Computed values

When Cd_Al in B2 CoAl in Pm-3m (site fraction 1/16) is calculated with PBEsol, the substitution energy is 2.46 eV.

When Hf1 Re2 S3 Se2 Te1 in Cm is calculated with rev-vdW-DF2, the mean electron effective mass is 1.33 m_e.

We ran PBEsol on Ag2 Ge1 S3(010) surface in Cc (12.1 Å thick film) and found that its theoretical band gap is 0.89 eV. As measured, bulk Ag2 Ge1 S3 (Cmc21) has a band gap of 1.98 eV (optical absorption edge).

We ran EAM (force field) on Ag1 Au5 Cu1 Pd1 in C2/c and found that its shear modulus (Hill average) is 35.28 GPa, its Young's modulus (Hill average) is 98.65 GPa, its highest zone-centre vibration of the computed cell is 179.7 cm⁻¹, its energy of mixing from PdCuAu6 and PdCuAg6 in the I4/mmm structure is -0.711 meV/atom, its Poisson's ratio (Hill average) is 0.398 and its longitudinal speed of sound in a polycrystal is 3.571 km/s.

When Ru_Ge in Fe13 Ge3 in Pm-3m (site fraction 1/6) is calculated with r2SCAN, the substitution energy is 0.14 eV.

When Au3 Pd8 in C2/m is calculated with r2SCAN, the shortest distance between two atoms is 2.792 Å.

We ran BEEF-vdW on Hf1 N3 Y2(11-20) surface in P-3m1 (10.0 Å thick film) (remark: doubtful: it includes the strain energy of another functional's geometry) and found that its surface energy is 2.36 J/m2.

When neutral V_S in S1 Se5 Zr3 in P3m1 (36-atom supercell, referenced to the pure elements) is calculated with r2SCAN+rVV10, the formation energy is 4.32 eV.

When Al1 In2 Mg1 Sn2 in Ibam is calculated with HSE06 (remark: doubtful), the density of states within about 0.4 eV of the Fermi level is 0.279 states/eV per atom.

When K1 O2 Tl1(11-20) surface in R-3m (5.2 Å thick film) is calculated with HSE06, the ionization energy is 5.32 eV.

When Ir2 Pd1 Sn4(10-11) surface in R-3m (10.8 Å thick film) is calculated with r2SCAN, the work function is 4.39 eV.

When neutral V_Fr in Fr1 Rb1 Sb3 in Fmmm (30 atoms per supercell) is calculated with r2SCAN, the mean outward shift of the defect site's first shell of neighbours is -0.051 Å and the largest shift of a host atom is 0.269 Å.

When Mg1 O6 Sc2 Sn1(10-10) surface in P-3m1 (8.7 Å thick film) is calculated with LDA, the electron affinity is 4.30 eV.

We ran PBEsol on neutral Rh_Ru in Co1 Rh2 Ru1 in P4/mmm (32-atom supercell, referenced to the pure elements) and found that its formation energy is -0.07 eV.

When an isolated sheet of H1 I1 O1 Pb1 in C2/m (1L) is calculated with LDA, the electron affinity is 3.43 eV.

When the (10-10) surface of InSbSe2 in R-3m (9.6 Å film) is calculated with PBEsol, the surface energy is 0.36 J/m2.